Computed values

crystal; symmetry; case; functional; remark; result; experimental value
orthorhombic Ti2NbAl5; No. 25; -; PET-OMAD-S (machine-learned potential); -; "G_VRH 71.78 GPa; modulus of elasticity (Hill average) 177.7 GPa"; -
hexagonal SbNbC2; No. 186; -; PET-MAD-S 1.6 (machine-learned potential); doubtful: it relaxed to a cell whose proportions differ from the given one's by over 8%; V/N 18 A^3/atom; -
trigonal Na3TaNb2O9; No. 164; (0001) in-plane biaxial strain of +2%; DFT (PBE); -; calculated minimum direct band gap 1.931 eV; -
hexagonal Hg3AsSe4I; No. 186; at a pressure of 3 GPa; DFT (PBEsol); -; "length of lattice vector a 7.658 Å; c lattice constant 9.130 Å; theoretical density 8.018 g/cm³; average nearest-neighbor distance ⟨dNN⟩ 2.563 Å; minimum first-shell distance around Se 2.423 Å; longest center-to-vertex distance in the Se coordination polyhedron 2.638 Å"; Hg3AsSe4I (P63mc) at ambient pressure: a = 7.705, c = 10.001 Å (single crystal, 293 K, single-crystal X-ray diffraction)
Zn5S3Se2; Cm; -; PET-OMat-S (machine-learned potential); -; ΔHf -0.8 eV atom⁻¹; -
TaO2F; P4/mmm; -; PET-OMAD-S (machine-learned potential); -; V/N 15 A^3/atom; -
tetragonal B3P2As; No. 119; +0.5% uniaxial deformation along [100]; HSE06@PBE; -; calculated minimum direct band gap 1.803 eV; -
Cu2NiPbS4; I-4; -; revTPSS; -; near-Fermi-level density of states (DOS, window half-width ≈ 0.2 eV) 0.635 states/eV per atom; -